Calculated properties

CuBa2Fe2N3 (C2/c)
functional: HSE
volume: 18 Å³/atom

ordered GaAsSe1.5Te1.5 (#10)
functional: HSE
volume: 26 Å³/atom

SnSrO3 (#74), at 10 GPa
functional: rigid-ion Morse (force field)
volume: 13 Å³/atom
measured: SnSrO3 (Pnma) at ambient pressure: volume = 13.13 Å³/atom (diffraction)

WSe2F2 (Cmcm)
functional: r²SCAN+rVV10
remark: doubtful: two programs disagree under rev-vdW-DF2
volume: 23 Å³/atom

CoFe2Cu3 (#6), at 2 GPa
functional: EAM (force field)
volume: 12 Å³/atom

TaCo6Cu (P4/mmm), +3% uniaxial strain along [001]
functional: MACE-MPA-0 (machine-learned potential)
volume: 12 Å³/atom

BiCu3 (#59)
functional: GGA-PBEsol
volume: 16 Å³/atom

RuSrBa2S6 (#87), at 3 GPa
functional: GGA-PBEsol
volume: 23 Å³/atom

B20 CrGe, at 3 GPa
functional: PET-OMat-S (machine-learned potential)
volume: 13 Å³/atom

Ga5C3N (#186)
functional: BEEF-vdW
volume: 13 Å³/atom

alpha′-InAg3
functional: DFT-LDA
volume: 17 Å³/atom
measured: volume = 17.79 Å³/atom (diffraction)

AlGa2Sb3 (#8)
functional: r²SCAN
volume: 29 Å³/atom